DFT results

According to rigid-ion Morse (force field), argutite (GeO2) has a volume per atom of 9.4 A^3/atom. Experimentally, GeO2 (P42/mnm) has a volume of 9.22 Å³/atom (diffraction).
At the PBEsol level, HfWIr2O8 [Pmmm] shows a volume per atom of 11.3 A^3/atom.
At the PBE level, CdO [Fm-3m] shows a volume per atom of 13.7 A^3/atom. Experimentally, it has a volume of 12.95 Å³/atom (diffraction).
At the PET-OMAD-S (machine-learned potential) level, ZnO [P42/mnm] shows a volume per atom of 12.3 A^3/atom. In the lab, ZnO (P63mc) shows a volume of 11.90 Å³/atom (293 K, diffraction).
At the PET-MAD-S 1.6 (machine-learned potential) level, RuCoSi2 [P4/mmm] shows a volume per atom of 11.4 A^3/atom.
At the MACE-MPA-0 (machine-learned potential) level, Ta2Nb2CN3 [C2/m] shows a volume per atom of 10.9 A^3/atom.
At the PET-OMat-S (machine-learned potential) level, Co2NiRuSi8 [I4/mmm] shows a volume per atom of 13.6 A^3/atom.
At the PET-OMat-S (machine-learned potential) level, In2GaAl3As6 [C2/m] shows a volume per atom of 20.8 A^3/atom.
According to PBEsol, LaGe2TaO8 [I-4m2] has a volume per atom of 12.6 A^3/atom.
At the Tersoff (force field) level, α-Ge shows a volume per atom of 22.6 A^3/atom. In experiments on it, the volume is 22.63 Å³/atom (diffraction).
At the PBEsol level, TiNiSi2 [Pmn21] shows a volume per atom of 12.7 A^3/atom.
According to PBEsol, vacancy-ordered double perovskite Cs2TeCl6 [Fm-3m] has a volume per atom of 31.6 A^3/atom. When it is measured, the volume is 31.69 Å³/atom (diffraction).
According to PBEsol, Cd3S2Se [C2/m] has a volume per atom of 20.7 A^3/atom.
According to PBEsol, BaPd2PAs [Cm] has a volume per atom of 20.8 A^3/atom.
At the PBE level, K2NaAlP2 [Ibam] shows a volume per atom of 25.8 A^3/atom.
According to rigid-ion Morse (force field), Mg4SnSiO8 [F-43m] has a volume per atom of 10.8 A^3/atom.
At the LDA level, Ga2Al2N2AsP [P2] shows a volume per atom of 15.2 A^3/atom.
According to PET-MAD-S 1.6 (machine-learned potential), Au [Fm-3m] has a volume per atom of 17.8 A^3/atom. In experiments on it, the volume is 16.96 Å³/atom (diffraction).
At the rigid-ion Morse (force field) level, Ge2SnSiO8 [Pmmm] shows a volume per atom of 9.7 A^3/atom.
At the PET-OMat-S+D3(BJ) (machine-learned potential) level, Y2AlN3 [R3] shows a volume per atom of 15.0 A^3/atom.
At the r²SCAN level, Hf3GeSi4O16 [P1] shows a volume per atom of 17.1 A^3/atom.
According to PET-OMAD-S (machine-learned potential), chalcopyrite AgGaS2 [I-42d] has a volume per atom of 21.0 A^3/atom. Measurements on it find a volume of 21.15 Å³/atom (diffraction).
According to PET-OMat-S (machine-learned potential), Mg2Ir5CoB2 [P4/mbm] has a volume per atom of 12.9 A^3/atom.
According to MACE-MPA-0 (machine-learned potential), FePdSi2 [P21] has a volume per atom of 12.2 A^3/atom.
According to SevenNet-0 (machine-learned potential), CdGaAlTe4 [C2] has a volume per atom of 33.5 A^3/atom.
At the r²SCAN level, NaLiNb2O6 [R3] shows a volume per atom of 12.0 A^3/atom.
According to PBE, SnGe [Imm2] has a volume per atom of 29.9 A^3/atom.
At the PBE level, WGeSi [Cmcm] shows a volume per atom of 14.5 A^3/atom.
At the PBE level, AlIn3B2P2As4 [C2] shows a volume per atom of 21.7 A^3/atom.
According to MACE-MPA-0+D3(BJ) (machine-learned potential), ZnCd3O4 [P-43m] has a volume per atom of 15.3 A^3/atom.
At the rigid-ion Morse (force field) level, SiO2 [I41/amd] (remark: doubtful: it relaxed to a cell whose proportions differ from the given one's by over 8%) shows a volume per atom of 9.0 A^3/atom. Measurements on SiO2 (P3221) find a volume of 12.57 Å³/atom (diffraction).
According to PBEsol, HfTi4N5 [Immm] has a volume per atom of 9.8 A^3/atom.